Computed values

ZnTi3 (space group Pmm2), ε_biax = +1.5% in the (001) plane, all other strains zero by GGA-PBEsol => mean NN distance 2.789 Å, shortest center-to-vertex distance in the Zn coordination polyhedron 2.763 Å, largest Zn–ligand distance in the first coordination shell 2.890 Å
white tin (tin) by GFN1-xTB (tight binding) => relative energy E_rel (reference: Pm-3m structure) -190.0 meV per atom
Ga3InS4 (space group P3m1) by r2SCAN+rVV10 => enthalpy of formation -0.77 eV atom⁻¹
ZrHfSrBaO6 (space group P2/m), at 4 GPa by LDA => hole effective mass (harmonic mean over directions) 1.206 mₑ
Ni2GeSi (space group Pm) by PET-OMat-S (machine-learned potential) => bulk elastic modulus 148 GPa
ReWS3Se (space group P3m1) by LDA => net magnetization 0.00 μ_B/atom
CuZrSiAs (space group P4/nmm) by PBE+SOC => computed bandgap energy 0.00 eV
FeCrBr6, nanosheet, biaxially strained in plane by +1.6% by revPBE (remark: not the ground state) => electron affinity χ 5.92 eV
α-alane (AlH3) by GGA-PBEsol => conduction-band effective mass 0.32 mₑ
LiV2O4 (space group Fd-3m), +1.5% biaxial strain in the (001) plane, other dimensions held by GGA-PBEsol => DOS within ~0.4 eV of EF 0.663 states/eV per atom, degree of spin polarisation around EF 74.70 %, largest atomic spin magnetic moment 1.042 μ_B, energy relative to the unstrained structure 4.006 meV per atom, mean in-plane stress σ∥ (positive = tensile) 4.257 GPa
AuGaTe2 (space group I4/mcm) by rev-vdW-DF2 (remark: doubtful: it includes the strain energy of another functional's geometry) => enthalpy of formation 0.04 eV atom⁻¹
AlGaZn (space group P4mm) by PET-MAD-S 1.6 (machine-learned potential) (remark: doubtful: it relaxed to a cell whose proportions differ from the given one's by over 8%; without LO-TO splitting) => ω_max(Γ) 305 cm-1
ScAsGa4Al2N8 (space group I-4m2) by PET-OMAD-S (machine-learned potential) => softest optical mode frequency at q = 0 (negative if unstable) 79.43 cm-1
Fe5Ni3 (space group Cmm2), at 12 GPa by GGA-PBEsol => lattice parameter along the a axis 3.111 Å, unit cell dimension b 3.617 Å, c-axis length 14.58 Å, crystallographic density Dx 9.216 g/cm^3, mean NN distance 2.373 Å
AlSc2YN4 (space group Cm), biaxial ε∥ = -0.75%, (100) plane by GGA-PBEsol (remark: doubtful: the gap is so narrow that the bands may be inverted) => hole effective mass (harmonic mean over directions) 0.537 mₑ
AlGa2As2Sb (space group Imm2), -2.25% [100] uniaxial strain by PET-OMAD-S (machine-learned potential) => V/N 24.4 A^3/atom
TaGaCa2O6 (space group I4/m) by LAK (remark: doubtful: it includes the strain energy of another functional's geometry) => enthalpy of formation -3.09 eV atom⁻¹
TaNb (space group Pm-3m) by WC => DOS within ~0.2 eV of EF 1.409 states/eV per atom, average Fermi velocity 5.702 10⁵ m/s
Ti2LaKO6 (space group P4/mmm) by GGA-PBEsol (remark: doubtful: it includes the strain energy of another functional's geometry) => enthalpy of formation -3.13 eV atom⁻¹
CaC2-III (space group C2/m) by r²SCAN => minimum Ca–neighbor distance d_min 2.569 Å
SnAlCu2 (space group P-6m2) by LDA => V/N 16.1 A^3/atom
AlScLa2O6 (space group Fm-3m) by MACE-MPA-0 (machine-learned potential) => V/N 12.1 A^3/atom
ilmenite-type magnesium metastannate by PET-OMat-S (machine-learned potential) => V/N 11.7 A^3/atom
ScInN2 (space group R-3m) by PET-OMAD-S+D3(BJ) (machine-learned potential) => VRH shear modulus G 114.3 GPa, isotropic Young's modulus in the Voigt–Reuss–Hill (VRH) scheme 288.5 GPa, single-crystal elastic constant C11 391.1 GPa, single-crystal elastic constant C12 130.6 GPa, single-crystal elastic constant C13 104.2 GPa, single-crystal elastic constant C33 358.1 GPa
AlB4N4P (space group Cm), at 7.5 GPa by HSE06@PBE => computed bandgap energy 0.96 eV
hexagonal hafnium diboride, -1.6% [0001] uniaxial strain by MACE-MPA-0 (machine-learned potential) => V/N 9.9 A^3/atom; vs observed: unstrained HfB2 (P6/mmm): volume 9.90 Å³/atom (diffraction)
Ga2TeS (space group P-6m2), biaxial ε∥ = +1.5%, (0001) plane by MACE-MPA-0+D3(BJ) (machine-learned potential) => softest optical mode frequency at q = 0 (negative if unstable) 23.70 cm-1
Zr2SrBaO6 (space group Pmm2) by GGA-PBEsol (remark: doubtful) => hole effective mass (harmonic mean over directions) 1.396 mₑ
Li3MnO3 (space group P42/mnm) by r²SCAN => largest atomic spin magnetic moment 3.650 μ_B
ZrNiH2 (space group Cmmm) by GGA-PBE (remark: doubtful: it includes the strain energy of another functional's geometry) => enthalpy of formation -0.33 eV atom⁻¹
Ag2PbHfO4 (space group P-3m1) by GGA-PBEsol => enthalpy of formation -1.25 eV atom⁻¹
NiCo2RuSi8 (space group P4/mmm), at 4 GPa by LDA => DOS within ~0.4 eV of EF 0.348 states/eV per atom